DFT results

Zn2STe (space group P3m1), at 1 GPa; DFT (PBEsol) (remark: doubtful); lattice thermal conductivity along the c axis at 300 K: 7.814 W/(m K)
gamma-KNO₃, at 8 GPa; DFT (PBEsol) (remark: doubtful); lattice thermal conductivity along the c axis at 300 K: 1.695 W/(m K) [measured: KNO3 (orthorhombic, Pnma) at ambient pressure: thermal conductivity = 2.1 W/(m K) (polycrystal, 298 K)]
anatase HfO₂; DFT (PBEsol) (remark: doubtful); lattice thermal conductivity along the c axis at 300 K: 8.831 W/(m K) [measured: HfO2 (phase not stated): thermal conductivity = 1.7 W/(m K)]
NaInO₂ (space group R3̄m, rhombohedral), +1% uniaxial strain along [0001]; DFT (PBEsol) (remark: doubtful); lattice thermal conductivity along the c axis at 300 K: 4.267 W/(m K)
CdAs₂O₆ (space group P3̄1m, trigonal), +2.25% uniaxial strain along [0001]; DFT (PBEsol) (remark: doubtful); lattice thermal conductivity along the c axis at 300 K: 4.389 W/(m K)
rutile SnO₂, -4.5% biaxial strain in the (001) plane; DFT (PBEsol) (remark: doubtful); lattice thermal conductivity along the c axis at 300 K: 27.40 W/(m K) [measured: unstrained SnO2 (tetragonal, P42/mnm): thermal conductivity = 51.4 W/(m K) (single crystal, along c, 298 K, laser flash)]
AlBAs₂ (space group P3m1, trigonal); DFT (PBEsol) (remark: doubtful); lattice thermal conductivity along the c axis at 300 K: 33.73 W/(m K)
delafossite CuAlO₂ (space group R3̄m, rhombohedral), +0.5% biaxial strain in the (0001) plane; DFT (PBEsol) (remark: doubtful); lattice thermal conductivity along the c axis at 300 K: 69.25 W/(m K) [measured: unstrained CuAlO2 (delafossite, R-3m): thermal conductivity = 3.5 W/(m K) (298 K, bulk material)]
O3-NaScO2 (space group R-3m), -1% biaxial strain in the (0001) plane; DFT (PBEsol) (remark: doubtful); lattice thermal conductivity along the c axis at 300 K: 6.706 W/(m K)
Ge₂Si (space group I4₁/amd, tetragonal), +2% biaxial strain in the (001) plane; DFT (PBEsol) (remark: doubtful); lattice thermal conductivity along the c axis at 300 K: 33.83 W/(m K)
Ga₂AlAs₃ (space group I4̄m2, tetragonal), +2.25% uniaxial strain along [100]; DFT (PBEsol) (remark: doubtful); lattice thermal conductivity along the c axis at 300 K: 20.84 W/(m K)
GaAlN2 (space group R-3m); DFT (PBEsol) (remark: doubtful); lattice thermal conductivity along the c axis at 300 K: 17.99 W/(m K)
fluorite CdF₂ (space group Fm3̄m, cubic), +0.8% biaxial strain in the (001) plane; DFT (PBEsol) (remark: doubtful); lattice thermal conductivity along the c axis at 300 K: 3.455 W/(m K) [measured: unstrained CdF2 (Fm-3m): thermal conductivity = 4.4 W/(m K) (300 K, steady-state longitudinal heat flow)]
AlBN₂ (space group R3m, rhombohedral), +0.5% uniaxial strain along [0001]; DFT (PBEsol) (remark: doubtful); lattice thermal conductivity along the c axis at 300 K: 39.24 W/(m K)
YBi2O4Cl (space group P4/mmm); DFT (PBEsol) (remark: doubtful); lattice thermal conductivity along the c axis at 300 K: 1.238 W/(m K)
MgBe2N2 (space group P-3m1), +1% uniaxial strain along [0001]; DFT (PBEsol) (remark: doubtful); lattice thermal conductivity along the c axis at 300 K: 25.74 W/(m K)
GaAl2N3 (space group I4/mmm), +3% uniaxial strain along [100]; DFT (PBEsol) (remark: doubtful); lattice thermal conductivity along the c axis at 300 K: 15.26 W/(m K)
layered LiCoO₂ (space group R3̄m, rhombohedral), -2% biaxial strain in the (10-10) plane; DFT (PBEsol) (remark: doubtful); lattice thermal conductivity along the c axis at 300 K: 9.159 W/(m K) [measured: unstrained LiCoO2 (R-3m): thermal conductivity = 4 W/(m K) (polycrystal, 280 K, steady-state)]
Al2AsP (space group P-4m2); DFT (PBEsol) (remark: doubtful); lattice thermal conductivity along the c axis at 300 K: 43.74 W/(m K)